DFT results

[r2SCAN] Nb₁₀V₁₄GaSn₇H₂ (No. 47): mean atomic volume = 16.2 Å³/atom
[r2SCAN] Mg₂TaO₄ (No. 9): mean atomic volume = 11.3 Å³/atom
[r2SCAN] MgTaN2 (Cmcm): mean atomic volume = 10.2 Å³/atom
[r2SCAN] ScTiCN (No. 160): mean atomic volume = 10.8 Å³/atom
[r2SCAN] LuVN₂ (No. 166): mean atomic volume = 10.9 Å³/atom
[r2SCAN+U] Cu₃NiO₆ (No. 14): mean atomic volume = 9.4 Å³/atom
[r2SCAN] ScSi₃ (No. 51): mean atomic volume = 19.1 Å³/atom
[r2SCAN] Y2PtO5 (C2/m), no spin: mean atomic volume = 13.4 Å³/atom
[r2SCAN] LiMn₂Co₂Sb₂ (No. 115): mean atomic volume = 15.0 Å³/atom
[r2SCAN+rVV10] GaCrMoTe4 (P4/nmm): mean atomic volume = 28.4 Å³/atom
[r2SCAN] Ti₆CuGa (No. 210): mean atomic volume = 15.7 Å³/atom
[r2SCAN+rVV10] Bi₃NbO₅ (No. 2): mean atomic volume = 17.5 Å³/atom
[r2SCAN+rVV10] SnNb₂O₅ (No. 2): mean atomic volume = 14.0 Å³/atom
[r2SCAN] SiAs₂Se₅ (No. 2): mean atomic volume = 29.1 Å³/atom
[r2SCAN+rVV10] Mg₃P₂ (No. 164): mean atomic volume = 19.3 Å³/atom [measured: Mg3P2 (Pn-3m): volume 20.75 Å³/atom (diffraction)]
[r2SCAN+rVV10] Ba₂TeSe (No. 166): mean atomic volume = 39.5 Å³/atom
[r2SCAN] BeAlBON2 (R3m): mean atomic volume = 7.1 Å³/atom
[HSE06] Na₂BaTc₂O₃(PO₄)₂ (No. 155): mean atomic volume = 12.6 Å³/atom
[r2SCAN+U+rVV10] Mg₂MnSnO₆ (No. 193): mean atomic volume = 11.5 Å³/atom
[r2SCAN+U] In₂O₃ (No. 148), spin polarisation off: mean atomic volume = 13.2 Å³/atom [measured: In2O3 (R-3c): volume 12.61 Å³/atom (diffraction)]
[r2SCAN] CoNi₄Rh₆Be₄Al (No. 123): mean atomic volume = 11.2 Å³/atom
[r2SCAN+rVV10] Sn₇Se₅₀ (No. 1), spin polarisation off: mean atomic volume = 27.9 Å³/atom
[r2SCAN+rVV10] Ga₂RuOS₂ (No. 7): mean atomic volume = 17.9 Å³/atom
[r2SCAN] K3CoSn4 (Pmmn): mean atomic volume = 35.6 Å³/atom